Simulation summary

Cl6Li2MnPb in R-3, No. 148 was studied in r2SCAN+rVV10, where its volume equals 23.5 Å³/atom.
CdO in P63/m was studied in DFT (r2SCAN), where its volume equals 19.9 Å³/atom. In experiments on CdO (Fm-3m), the volume is 12.95 Å³/atom (diffraction).
Ag2HgO4 in I41/a, No. 88 was studied in MACE-MPA-0 (machine-learned potential), where its volume equals 13.6 Å³/atom.
AlC3Nb2Zr in Cm, No. 8 was studied in hybrid DFT (HSE06), where its volume equals 12.7 Å³/atom.
NbV3Ir4 in I4/mmm was studied in PET-OMAD-S (machine-learned potential), where its volume equals 14.0 Å³/atom.
Within r2SCAN+rVV10, Ni2YZn4 in I4/mmm, No. 139 is found to have a volume of 14.3 Å³/atom.
As2Ba3In2P2 in Cm, No. 8 was studied in SevenNet-0 (machine-learned potential), where its volume equals 31.5 Å³/atom.
ordered KAl0.5Ga0.5Se2 in C2, No. 5 was studied in AM05, where its volume equals 30.9 Å³/atom.
FeHf2Mn3 in P63/mmc, No. 194 was studied in r2SCAN+rVV10, where its volume equals 15.7 Å³/atom.
Within DFT (r2SCAN), AgAsS in Pnma, No. 62 is found to have a volume of 23.4 Å³/atom.
Within SevenNet-0 (machine-learned potential), Hf3TiP4 in P3m1 is found to have a volume of 17.5 Å³/atom.
Within DFT (r2SCAN), indium monosulfide (InS) in I4/mcm, No. 140 is found to have a volume of 25.6 Å³/atom. As measured, InS (Pnnm) has a volume of 23.29 Å³/atom (diffraction).
Se2Te in R-3m, No. 166 was studied in rVV10, where its volume equals 29.0 Å³/atom.
Within DFT (r2SCAN), ordered ZrRhSb0.25As0.75 in P-43m, No. 215 is found to have a volume of 19.2 Å³/atom.
Ag7Cu2 in P-31m, No. 162 was studied in hybrid DFT (HSE06), where its volume equals 16.6 Å³/atom.
Within DFT-PBEsol, NaLi3S4 in C222 is found to have a volume of 22.2 Å³/atom.
Within EAM (force field), TiAuAl in I4mm (remark: doubtful: it relaxed to a cell whose proportions differ from the given one's by over 8%) is found to have a volume of 17.7 Å³/atom.
ordered Cs0.5Rb0.5K2OCl in P4/m, No. 83 was studied in SCAN0, where its volume equals 28.4 Å³/atom.
Within Stillinger-Weber (force field), ordered Hg0.25Zn0.5Cd0.25S in Pm, No. 6 is found to have a volume of 22.2 Å³/atom.
Within MEAM (force field), Co4Cu in R-3m, No. 166 is found to have a volume of 11.3 Å³/atom.
Cu2GeHgTe4 in Pmn21, No. 31 was studied in DFT (r2SCAN), where its volume equals 28.7 Å³/atom.
B2CLu in Pbam, No. 55 was studied in PET-MAD-S 1.6 (machine-learned potential), where its volume equals 10.2 Å³/atom.
Within EAM (force field), Fe4Pd5 in I4/mmm, No. 139 is found to have a volume of 13.4 Å³/atom.
Ni3Pt2Si2 in C2/m, No. 12 was studied in DFT (r2SCAN), where its volume equals 12.3 Å³/atom.
ordered HfTe0.75Se0.25 in C2, No. 5 was studied in DFT-PBEsol, where its volume equals 21.8 Å³/atom.
ordered Zr2N2Te0.75Se0.25 in Imm2, No. 44 was studied in PET-OMAD-S (machine-learned potential), where its volume equals 16.0 Å³/atom.
Within DFT (r2SCAN), AlInScY in F-43m, No. 216 is found to have a volume of 22.9 Å³/atom.
Ag2AuPd5 in Cmmm, No. 65 was studied in DFT-PBEsol, where its volume equals 15.3 Å³/atom.
CLaMo2Si2 in P4/mmm, No. 123 was studied in DFT-PBEsol, where its volume equals 16.0 Å³/atom.
Within PET-OMAD-S (machine-learned potential), C2SiTi4 in Cmcm, No. 63 is found to have a volume of 12.4 Å³/atom.
Within DFT-PBEsol, AlCuHfRh in F-43m, No. 216 is found to have a volume of 15.1 Å³/atom.
AsCuK2PRb3 in R3m, No. 160 was studied in r2SCAN+D4+SOC, where its volume equals 31.4 Å³/atom.